DFT results

- CuRuO(AsO4) (P-1): r2SCAN electron effective mass along a direction 9° from [01−1] 1.1 m_e, electron effective mass along a direction 8° from [011] 1.9 m_e, conduction-band effective mass 5° off the bc-plane normal 14 m_e
- FrMn(O2)Cl3 (Pcca): r²SCAN+U+rVV10 first-neighbor distance r(O–O) 1.28 Å, Mn–O nearest-neighbor distance 2.03 Å, Mn–Cl nearest-neighbor distance 2.28 Å, Fr–O nearest-neighbor distance 3.36 Å
- gadolinium zirconate (C2/m): r²SCAN+SOC magnetic anisotropy energy density 0.16 MJ/m³, MAE 0.091 meV per magnetic atom
- strontium rhodium germanide Sr4RhGe (C2/c): r2SCAN cohesive energy per atom 3.13 eV/atom, DOS(E_F) 0.29 per eV per atom, bare electronic specific heat coefficient γ 4.08 mJ/(mol K²)
- MgS (F-43m): r2SCAN (remark: signs depend on the cell's orientation) bare electronic contribution to r41 -0.41 pm/V
- thorium iron silicide ThFe2Si2 (I4/mmm): r²SCAN+SOC orbital moment μ_L of Fe for spins parallel to the c axis 0.076 μB
- V4Rh4Pd5 intermetallic (I4/m): r²SCAN+SOC magnetic anisotropy energy density 0.029 MJ/m³, MAE 0.0083 meV per magnetic atom
- barium silver iridium oxide Ba2AgIrO6 (Fm-3m): r2SCAN A_U 0.32
- Ni5RhZn4 intermetallic (P4/mmm): r²SCAN+SOC orbital moment μ_L of Rh for spins parallel to the c axis 0.074 μB, rhodium orbital moment m_orb for S ∥ a 0.072 μB
- WO2F (C2/c): HSE06 high-frequency dielectric constant ε_∞ 7.22, refr. index 2.69, optical anisotropy Δn 1.152, sub-bandgap reflectance 0.209, α_e 9.53 Å³ per formula unit
- rhombohedral lanthanum aluminate, nitrogen–magnesium defect pair (N_O–Mg_Al): HSE06 (remark: Mg_Al–N_O(+1) is lower with its parts further apart; Mg_Al–N_O(0) is lower with its parts further apart) metastable E(+1/0) - E_VBM 1.60 eV, metastable E_CBM - E(+1/0) 3.86 eV
- a-Ti0.9Al0.1O1.95/1L MoS2: r²SCAN with hybrid band edges (remark: a learned potential made the glass; this method failed its lab check) conduction-band offset (insulator minus the semiconductor) 0.434 eV
- CsAuSe2S (C2/c), 197Au Mössbauer spectrum: r²SCAN+rVV10 nuclear quadrupole splitting of Au -5.16 mm/s, principal EFG component V_zz at the Au site -48.6 ×10²¹ V/m², Au quadrupolar asymmetry parameter η_Q 0.07
- BGO (bismuth germanate), aluminum-for-germanium substitution (Al_Ge), Δμ at the growth limit of lowest defect ΔH_f: r²SCAN with HSE06 band edges (remark: further charges may be stable) E_form (E_F at midgap) 0.02 eV
- magnesium aluminum chromium sulfide MgAlCrS4 (Imma): r²SCAN+SOC magnetic anisotropy energy density 0.029 MJ/m³, MAE 0.023 meV per magnetic atom
- CsLi3Np2S6 (C2/m): r²SCAN+rVV10 shifted to the HSE06 gap computed offset of the absorption onset above the band gap 0.11 eV, energy at which direct absorption first reaches 10 per micrometre 3.26 eV, linear absorption coefficient (direct transitions, 589 nm) 0.00 per μm, η_max of an ideal 0.5 μm thick solar cell (direct transitions only) 17.9 %
- CrMn4Al3 intermetallic (P4/mmm): r²SCAN+SOC magnetic anisotropy energy density 0.34 MJ/m³, MAE 0.047 meV per magnetic atom
- silver gallium aluminum sulfide Ag2GaAlS4 (I-4), aluminum vacancy (V_Al): HSE06 E(+2/+1) - E_VBM 0.02 eV, E_CBM - E(+2/+1) 2.69 eV, E(+1/−1) - E_VBM 1.03 eV, E_CBM - E(+1/−1) 1.68 eV
- TiGeO4 (Cmmm), aluminum-for-titanium substitution (Al_Ti), Δμ at the growth limit of lowest defect ΔH_f: r²SCAN with HSE06 band edges E_form (E_F at midgap) 0.63 eV
- amorphous indium-arsenic-tellurium (8 at.% In, 16 at.% As and 76 at.% Te): r²SCAN with HSE06's shift computed Tauc-plot optical bandgap 0.780 eV
- zinc oxide (P3m1): r2SCAN valence-band Fröhlich constant 2.07, polaronic binding energy of a hole 148 meV, m_pol (holes) 3.4 m_e
- bismuth tin selenide Bi2Sn4Se7 (C2/m): HSE06+SOC undoped Seebeck coefficient along the third-best conducting direction at 300 K 30 uV/K
- BaAcCrO4 (I4mm): r²SCAN+SOC magnetic anisotropy energy density -0.061 MJ/m³, MAE -0.039 meV per magnetic atom
- rhombohedral germanium telluride: rev-vdW-DF2 polycrystalline shear modulus G 26.0 GPa, polycrystalline Young's modulus E 62.9 GPa, effective isotropic Poisson ratio 0.208, elastic stiffness c11 91.4 GPa, elastic stiffness c12 17.3 GPa, elastic stiffness c13 21.2 GPa [experiment: shear modulus 23.4 GPa (ultrasonic pulse-echo time of flight), Young's modulus 50.9 GPa (resonant ultrasound spectroscopy at room temperature), Poisson's ratio 0.27 (resonant ultrasound spectroscopy at room temperature)]
- V3Mn4Fe (P4/mmm): r²SCAN+SOC orbital moment μ_L of Fe for spins parallel to the c axis 0.048 μB, iron orbital moment m_orb for S ∥ a 0.047 μB
- strontium lanthanum copper telluride SrLaCuTe3 (Cmcm): r²SCAN+rVV10 and r²SCAN m_pol (holes) 1.1 m_e
- CaMg3SiN4 (I41/a), Mn on Mg's site, site 16f at 0.02 0.09 0.06, in the growth that favours it most: r²SCAN with HSE06 band edges formation energy in the +1 charge state with the Fermi level at the valence band maximum -1.04 eV, formation energy in the 0 charge state with the Fermi level at the valence band maximum 0.53 eV
- Fe4CuZn4 intermetallic (I4/mmm): r²SCAN+SOC magnetic anisotropy energy density -1.15 MJ/m³, MAE -0.20 meV per magnetic atom
- VOIBr2 (P-1): r²SCAN+rVV10 V/N 25.6 Å³/atom
- cerium manganese indium chloride CeMnInCl6 (P-31c): r²SCAN+U+rVV10 shifted to the HSE06 gap long-wavelength limit of the optical refractive index n_∞ 1.72, high-frequency dielectric constant ε_∞ 2.95, refractive index n (λ = 589 nm) 1.74, Δn (long-wavelength limit) 0.017, optical anisotropy Δn (589 nm) 0.017, Abbe number (ν_d) 43
- CoPdPtAu intermetallic (P4mm): r2SCAN ⟨q_Bader⟩(Co) 0.61 e, ⟨q_Bader⟩(Pd) -0.19 e, ⟨q_Bader⟩(Pt) -0.36 e, ⟨q_Bader⟩(Au) -0.07 e
- Ca2NiCoO6 (I4/m): r2SCAN T_Curie 145 K, T_MF 226 K, Weiss constant θ 226 K